Calculated properties

O$_{6}$Se$_{2}$Ti (No. 14) ((100) plane strained biaxially by +3%, remaining dimensions unchanged) was studied in PBE, where its average nearest-neighbor distance equals 1.753 Å, its shortest Ti–neighbor distance in the first coordination shell equals 1.969 Å and its maximum distance from Ti to its first-shell neighbors equals 1.999 Å. Within PBEsol, SiO2 (C2/c) (+0.8% uniaxial strain along [001]) (remark: doubtful) is found to have a reciprocal of the direction-averaged inverse hole effective mass of 2.376 m0. AgNaTe (No. 129) was studied in PBE (remark: without LO-TO splitting), where its top zone-centre optical mode equals 133 cm^-1. Within PET-OMAD-S (machine-learned potential), Pd (Fm-3m) (+1% uniaxial strain along [111]) is found to have a V/N of 15 Å³/atom. Measurements on unstrained Pd (Fm-3m) find a volume of 14.75 Å³/atom (diffraction). Within PBEsol, HgInLi$_{2}$ (No. 225) (at 2 GPa) is found to have a cell length a of 6.479 Å, a D$_{calc}$ of 8.041 g/cm³, an average nearest-neighbor distance of 2.806 Å and a mean Hg-site bond distance (CN = 8) of 2.806 Å. ordered Sn$_{1.5}$GeSi$_{0.5}$N$_{4}$ (No. 6) was studied in LDA (remark: doubtful: it includes the strain energy of another functional's geometry), where its E$_{form}$ equals -0.3 eV atom⁻¹. Within PBEsol, Ag$_{2}$NiSn (No. 6) is found to have an E$_{form}$ of 0.0 eV atom⁻¹. Within PBE, ordered Hf$_{0.5}$Zr$_{0.5}$SiSe$_{4}$ (No. 119) is found to have a calculated band gap of 0.5 eV.